[PBEsol] TaIr in Pmma, Hf substituting for Ta (site 1 of 2), 1 in 12: substitution energy = -0.3 eV
[HSE06] InAl5P6 in C222, substitutional S impurity at the P site (SP) (next to 3 Al and 1 In), 1 in 12 (remark: doubtful: it includes the strain energy of another functional's geometry): substitution energy = 0.6 eV
[vdW-DF-C09] W4Mo4Cr in Fmmm, (010) surface, 14.0 Å film: electronic density of states near the Fermi level (within about 0.2 eV) = 0.708 states/eV per atom
[vdW-DF3-opt2] anti-CdI2-type Ti2O in P-3m1, substitutional S impurity at the O site (SO), 1 in 9: electronic density of states near the Fermi level (within about 0.4 eV) = 0.467 states/eV per atom
[PBEsol] Ba3Sr in P-6m2, La substituting for Ba (next to 12 Ba), 1 in 27: electronic density of states near the Fermi level (within about 0.4 eV) = 1.642 states/eV per atom
[PBEsol] Cs3AuGe4 in Pmmn, (001) surface, 12.2 Å film: ionisation energy = 3.0 eV
[PBEsol] Ga3SiSn4Bi4 in Cm: mean atomic volume = 25 Å³/atom
[HSE06] ordered Hg0.4Zn0.6Te in R3m, (11-20) surface, 4.4 Å film: ionisation energy = 5.7 eV
[HSE06] LiNbO3-type ZnTiO3 in R3c, Ni substituting for Ti, 1 in 8: computed width of the largest electronic gap close to E_F = 2.539 eV, computed energy separation between the highest filled and lowest empty states = 2.539 eV [measured: undoped ZnTiO3 (R-3): band gap 3.06 eV]
[r2SCAN] V6SiC3 in P21/m: unit-cell edge length a = 8.693 Å, lattice parameter b = 2.985 Å, cell length c = 8.788 Å
[SOGGA] TiZnGa in P-6m2: electronic density of states near the Fermi level (within about 0.4 eV) = 0.486 states/eV per atom
[PBEsol] NiSn6Bi in C2/m: K_0 = 51 GPa
[HSE06] Zn2SiSe4 in I-42d: unit-cell edge length a = 8.824 Å, cell length c = 8.468 Å, ρ_calc = 4.783 g/cm3, average nearest-neighbor distance ⟨d_NN⟩ = 2.332 Å, average distance between Si and its 4 nearest neighbours = 2.283 Å
[PBEsol] FePtCu in Imm2, (100) surface, 5.4 Å film: E_surf = 2.3 J m-2
[r2SCAN] lithium niobite (LiNbO2): unit-cell edge length a = 2.903 Å, cell length c = 10.42 Å [measured: a = 2.921, c = 10.459 Å (diffraction)]
[PBEsol] MnIr2Al4 in R-3m: mean atomic volume = 15 Å³/atom
[r²SCAN+D4] Cs2TeO2F4 in C2/m (remark: doubtful: it includes the strain energy of another functional's geometry): E_form = -2.3 eV atom⁻¹
[r²SCAN+rVV10] La3RhPt2In3 in P31m, neutral In self-interstitial (In_{i}), 27-atom cell (remark: doubtful: a label or description may not fit the structure that was computed): electronic density of states near the Fermi level (within about 0.4 eV) = 0.565 states/eV per atom
[PBEsol] Pd8Al2Sb in C2/m: E_form = -0.6 eV atom⁻¹
[r2SCAN] K2YSbS4 in P2/m, neutral Y-on-K antisite (site 1 of 2), 32-atom cell: average outward breathing displacement of the defect's nearest neighbours = -0.386 Å, maximum host-atom displacement Δr_max = 0.560 Å
[PBEsol] CaLa4Zn5 in P4/mmm, (101) surface, 10.8 Å film: work function φ = 3.2 eV
[SevenNet-0+D3(BJ) (machine-learned potential)] Ba3Ti2PbO9 in P-3m1, neutral Pb-on-Ti antisite, 30-atom cell, from the pure elements: formation energy E_f = 7.3 eV
[PBEsol] Y2PdAuAl4 in Amm2, (010) surface, 6.5 Å film: work function φ = 4.1 eV
[SOGGA] Co2Si in Pnma, substitutional Cu impurity at the Si site (CuSi), 1 in 8 (remark: doubtful: it includes the strain energy of another functional's geometry): substitution energy = 3.1 eV